DFT results

compound; symmetry; case; measured; method; remark; result
WMoO6; P4/mmm; P4/mmm order with 67% unlike pairs; -; GGA-PBE; -; atomic volume 14 A^3/atom
HfO2; P-3m1; +5.4% shear strain between [11-20] and [0001]; unstrained HfO2 (monoclinic, P21/c): smallest direct gap = 5.61 eV (powder, 300 K, diffuse reflectance); GW (G₀W₀@PBE); -; computed E_g^dir 6.793 eV
Bi3AsO7; P-1; -; -; PBE0@PBE; -; computed band gap E_g 3.9 eV
Si₃CGe₂; P3m1, no. 156; biaxial ε_∥ = -4.5%, (0001) plane; -; PW91; -; density of states N(E) averaged over approximately E_F ± 0.2 eV 0.241 states/eV per atom
HfNb₂CN₂; Imm2, no. 44; -; -; GGA-PBE; -; density of states N(E) averaged over approximately E_F ± 0.2 eV 0.309 states/eV per atom
La2YAl3O9; Cmmm; +2% biaxial strain in the (001) plane; -; GGA-PBE; doubtful; direction-averaged hole mass m_h (harmonic mean) 0.881 m₀
CuAu-ordered GaAs₀.₅Sb₀.₅; P4̄m2, no. 115; -; -; GGA-PBEsol; -; "elastic tensor component C44 43.96 GPa; Poisson's ratio ν_H in the Hill approximation 0.252; hardness (Vickers, empirical estimate) 5.272 GPa; longitudinal sound velocity v_l (polycrystalline) 4.392 km s⁻¹; shear sound speed (polycrystalline) 2.530 km s⁻¹; θ_D^el 283.9 K"
LiAlGe; F-43m; -; -; DFT-LDA; -; heat of formation -0.3 eV atom⁻¹
Si₁₁C; Cm, no. 8; +4.5% [010]/[001] shear strain; -; WC; -; density of states N(E) averaged over approximately E_F ± 0.4 eV 0.087 states/eV per atom
ordered Na₀.₅Li₀.₅FeF₃; Amm2, no. 38; -; -; GGA-PBEsol; -; "lattice parameter along the a axis 7.431 Å; length of lattice vector b 2.822 Å; lattice constant c 10.18 Å; ρ 3.978 g/cm3; mean NN distance 2.070 Å; shortest center-to-vertex distance in the Fe coordination polyhedron 2.045 Å"
Mn₂Ga₄O₉; Pbam, no. 55; -; -; PBE+U; -; atomic volume 14 A^3/atom
IrCoAl₄; Cmmm, no. 65; +1.5% [100] uniaxial strain; -; GGA-PBE; -; density of states N(E) averaged over approximately E_F ± 0.2 eV 0.416 states/eV per atom
MnNiSnO₄; Imma, no. 74; -; -; PBE+U; -; "lattice parameter along the a axis 6.266 Å; length of lattice vector b 12.53 Å; lattice constant c 8.808 Å"
MnMoO4; Cmmm; +1% biaxial strain in the (010) plane; -; DFT-LDA; -; "density of states N(E) averaged over approximately E_F ± 0.2 eV 0.518 states/eV per atom; electron spin polarization in an energy window around E_F -47.34 %; maximum spin magnetic moment on a single atom 2.161 μB; average in-plane normal stress (+ tensile, − compressive) 6.525 GPa"
Co2Pd; I4/mmm; -; -; GGA-PBEsol; -; net magnetic moment μ 1.2 μB/atom
CoNi₃Si₈; Cmmm, no. 65; -; -; DFT-LDA; -; density of states N(E) averaged over approximately E_F ± 0.4 eV 0.200 states/eV per atom
NbTaO4; I-4m2; -; -; r²SCAN; -; density of states N(E) averaged over approximately E_F ± 0.2 eV 0.239 states/eV per atom
wurtzite carborundum; -; -; a = 3.081, c = 5.039 Å (α, wurtzite), density = 3.2 g/cm³ (2H wurtzite, single crystal, X-ray density, X-ray diffraction); GGA-PBE; -; "lattice parameter along the a axis 3.097 Å; lattice constant c 5.083 Å; ρ 3.155 g/cm3; mean NN distance 1.896 Å; smallest separation between any silicon atom and another atom 1.896 Å"
Fe₂Pd₅Cu₃B₂; F4̄3m, no. 216; -; -; GGA-PBE; -; heat of formation -0.1 eV atom⁻¹
ordered W₀.₂₅Mo₀.₇₅S₁.₂₅Se₀.₇₅; Pm, no. 6; +2% [010] uniaxial strain; -; PBE+D3(BJ); -; "strain-induced change in total energy 4.334 meV per atom; uniaxial stress σ (positive in tension) 3.740 GPa"
VFe₂Al; Fm3̄m, no. 225; -; -; DFT-LDA; -; atomic volume 11 A^3/atom
kyanite (Al₂SiO₅); P1̄, no. 2; +3% [001] uniaxial strain; unstrained Al2SiO5 (P-1): volume = 9.19 Å³/atom (diffraction); r²SCAN; -; atomic volume 9 A^3/atom
Ba2SrTi3O9; Cmmm; -3% biaxial strain in the (001) plane; -; rigid-ion Morse (force field); -; "strain-induced change in total energy 17.31 meV per atom; average in-plane normal stress (+ tensile, − compressive) -7.709 GPa"
germanium(IV) selenide; P3̄m1, no. 164; -; GeSe2 (P21/c): formation enthalpy = -102 kJ/mol (by combustion calorimetry in fluorine); DFT-LDA; doubtful: it includes the strain energy of another functional's geometry; heat of formation -0.1 eV atom⁻¹
chromium(IV) oxide; P4₂/mnm, no. 136; at the lattice parameters of MoO₂; -; GGA-PBEsol; -; maximum spin magnetic moment on a single atom 2.265 μB
Zr₄O₇Te; Pmm2, no. 25; +2.4% [010] uniaxial strain; -; PET-OMAD-S (machine-learned potential); -; "strain-induced change in total energy 3.838 meV per atom; uniaxial stress σ (positive in tension) 3.619 GPa"
In4P3As; Amm2; -; -; WC; -; heat of formation -0.2 eV atom⁻¹
ordered Cd₀.₅Hg₀.₅S₀.₅Se₀.₅; R3m, no. 160; +1.6% [0001] uniaxial strain; -; LAK; -; "strain-induced change in total energy 1.440 meV per atom; uniaxial stress σ (positive in tension) 1.068 GPa"
Ba₂CrVS₆; P3̄m1, no. 164; at the lattice parameters of Ba₂TiVS₆; -; GGA-PBEsol; -; "density of states N(E) averaged over approximately E_F ± 0.2 eV 0.382 states/eV per atom; electron spin polarization in an energy window around E_F 54.17 %; maximum spin magnetic moment on a single atom 2.054 μB"
CsRbMnHgF₆; I4̄m2, no. 119; -; -; r²SCAN; -; net magnetic moment μ 0.3 μB/atom
LiAg3Cl4; C2/m; -; -; GGA-PBE; -; "modulus of rigidity (Hill average) 9.14 GPa; Young's modulus (Voigt–Reuss–Hill average) 25.44 GPa"
wurtzite InP; P63mc; -; "InP (F-43m): Poisson's ratio = 0.36, nanoindentation hardness = 5.1 GPa, longitudinal speed of sound = 4.99 km/s; InP (zincblende, F-43m): transverse speed of sound = 3.1 km/s (300 K)"; PBE+D3(BJ); -; "elastic tensor component C33 128.4 GPa; elastic tensor component C44 25.47 GPa; Poisson's ratio ν_H in the Hill approximation 0.294; hardness (Vickers, empirical estimate) 4.679 GPa; longitudinal sound velocity v_l (polycrystalline) 4.737 km s⁻¹; shear sound speed (polycrystalline) 2.559 km s⁻¹"